Compound, Symmetry, Case, Functional, Average volume per atom [Å3/atom], experiment
ordered Zn0.5Cd0.5Se, P3m1, "m/n superlattice, m = 3, n = 3", DFT-PBEsol, 25.2, -
Zr2CuRh intermetallic, Cmmm, "m/n superlattice, m = 1, n = 1", BEEF-vdW, 17.9, -
B2AsP, P-4m2, "m/n superlattice, m = 3, n = 3", MACE-MPA-0 (machine-learned potential), 12.7, -
LiSrSbTe3, P21/m, -, PET-OMAD-S (machine-learned potential), 31.0, -
TaMoRh2 intermetallic, P4/mmm, "m/n superlattice, m = 1, n = 1", SevenNet-l3i5 (machine-learned potential), 15.4, -
chromium titanium selenide Cr2TiSe4, C2/m, -, DFT-PBEsol, 18.7, -
Cd2Ag2RbCsSe4, P-4m2, "m/n superlattice, m = 1, n = 1", DFT (r2SCAN), 28.5, -
W6SnPb, Pm-3, 1 + 1 superlattice, AM05, 16.5, -
InSeS, C2/m, -, DFT-PBEsol, 22.6, -
1T-VTe2, -, -, BEEF-vdW, 27.3, VTe2 (C2/m): volume = 24.47 Å³/atom (diffraction)
gold tin antimonide AuSn4Sb, R-3m, -, PET-OMat-S (machine-learned potential), 29.0, -
Mg4Ru2CuAg intermetallic, P4/mmm, "m/n superlattice, m = 2, n = 2", DFT-PBEsol, 15.3, -